Computed values

compound & space group & theory & volume by a learned potential, on a structure that it relaxed and DFT didn't [Å³ per atom] & formation energy by a learned potential, on a structure that it relaxed and DFT didn't [eV per atom] & energy above rivals by a learned potential, on a structure that it relaxed and DFT didn't [meV per atom] & measured \\
\hline
Na3PO4 & R3c & a learned potential, on a structure that the potential relaxed and DFT didn't & 12.48 & -2.451 & 27 & Na3PO4 (tetragonal, P-421c): formation enthalpy -1917 kJ/mol (298 K) \\
Li₃PO₄ (trilithium phosphate) & P4̄3m, #215 & a learned potential, on a structure that the potential relaxed and DFT didn't & 9.39 & -2.671 & 51 & Li3PO4 (Pnma): volume 9.93 Å³/atom (diffraction); Li3PO4 (phase not stated): formation enthalpy -2095.8 kJ/mol (298.15 K) \\
SrSnN₂ & R3̄m, #166 & a learned potential, on a structure that the potential relaxed and DFT didn't & 14.20 & -0.397 & 67 & - \\
Cs₂TeO₃ (caesium tellurite) & Cmc2₁, #36 & a learned potential, on a structure that the potential relaxed and DFT didn't & 25.80 & -1.626 & 60 & - \\